DFT results

| formula | space group | case | method | remark | top optical phonon [cm-1] | measured |
|---|---|---|---|---|---|---|
| tetragonal Pt5Au | P4/mmm | +2.4% equibiaxial strain in (001), other strain components zero | PBEsol | without LO-TO splitting | 170 | - |
| rhombohedral BaIr2Cd | R-3m | - | HSE06 | without LO-TO splitting | 220 | - |
| trigonal V6CN5 | P-3m1 | - | PBEsol | without LO-TO splitting | 713 | - |
| cubic InZrCu4 | F-43m | - | HSE06 | without LO-TO splitting | 290 | - |
| cubic NiPd2Zn | Fm-3m | - | HSE06 | without LO-TO splitting | 215 | - |
| orthorhombic RhIn2 | Cmc2_1 | - | r2SCAN | without LO-TO splitting | 222 | - |
| tetragonal TlHCl | I4/mmm | - | PBEsol | without LO-TO splitting | 4122 | - |
| In3S2 | R-3m | on the lattice of Sc3S2 | PBEsol | without LO-TO splitting | 234 | - |
| rhombohedral double perovskite Ba2BiTaO6 | - | +2% equibiaxial strain in (10-10), other strain components zero | PBEsol | without LO-TO splitting | 728 | - |
| orthorhombic Ag2CdPbS2Se2 | Fmm2 | - | PBEsol | without LO-TO splitting | 265 | - |
| hexagonal CuAgBi | P6_3mc | in the CuInBi lattice | HSE06 | without LO-TO splitting | 174 | - |
| ScAlN2 | P-4m2 | at 4 GPa | r2SCAN | without LO-TO splitting | 686 | - |
| hexagonal Al2O3 (alumina) | P6_3/mmc | - | PBEsol | without LO-TO splitting | 841 | Al2O3 (corundum, R-3c): highest zone-centre phonon 751 cm⁻¹ (ceramic, Raman backscattering) |
| tetragonal RbLiMoO4 (rubidium lithium molybdate) | I-4 | - | PBEsol | without LO-TO splitting | 916 | - |
| NiCu2 | P-3m1 | +2.25% uniaxial strain along [11-20], other dimensions held | r2SCAN | without LO-TO splitting | 255 | - |
| SrCaAg2 | Amm2 | - | PET-OMat-S (machine-learned potential) | without LO-TO splitting | 152 | - |
| rhombohedral PbB2GeO6 | R-3 | - | r2SCAN | without LO-TO splitting | 1237 | - |
| CsH2P | Cm | - | PET-MAD-S 1.6+D3(BJ) (machine-learned potential) | without LO-TO splitting | 2273 | - |
| 2H-niobium disulfide | - | - | BEEF-vdW | without LO-TO splitting | 386 | NbS2 (3-layer polytype, R3m): highest zone-centre phonon 450 cm⁻¹ (Raman spectroscopy) |
| MoW3O12 | Pm | +1.6% biaxial strain in the (001) plane, other dimensions held | r2SCAN | without LO-TO splitting | 1015 | - |
| rhombohedral In3Al2P2As3 | R3m | - | GFN1-xTB (tight binding) | without LO-TO splitting | 404 | - |
| orthorhombic Y2Ir2In | Immm | +3% equibiaxial strain in (100) | PET-OMAD-S (machine-learned potential) | without LO-TO splitting | 187 | - |
| trigonal AlInWO6 | P312 | -2% equibiaxial strain in (10-10) | PBEsol | without LO-TO splitting | 858 | - |
| orthorhombic Hg2ZnSeTe2 | Imm2 | - | r2SCAN | without LO-TO splitting | 177 | - |
| cubic MgIrAgAl | F-43m | - | MACE-MPA-0 (machine-learned potential) | without LO-TO splitting | 287 | - |
| tetragonal Cu2STe | P-4m2 | - | LDA | without LO-TO splitting | 373 | - |
| LaCdAsO | P4/nmm | on the lattice of LaZnAsO | SevenNet-0 (machine-learned potential) | without LO-TO splitting | 477 | - |
| cubic YbNi4Cd | F-43m | -1% equibiaxial strain in (111) | r2SCAN | without LO-TO splitting | 312 | - |
| tetragonal Pt2Cu2Al | I4/mmm | in the Co2Cu2Al lattice | EAM (force field) | without LO-TO splitting | 305 | - |
| tetragonal CuGaZn | P4/nmm | - | PET-MAD-S 1.6 (machine-learned potential) | without LO-TO splitting | 216 | - |
| tetragonal LaFe2Ga2 | I4/mmm | - | MACE-MPA-0 (machine-learned potential) | without LO-TO splitting | 196 | - |
| HfZrSnSe6 | P312 | -1.5% biaxial strain in the (0001) plane | r2SCAN+D3(BJ) | without LO-TO splitting | 250 | - |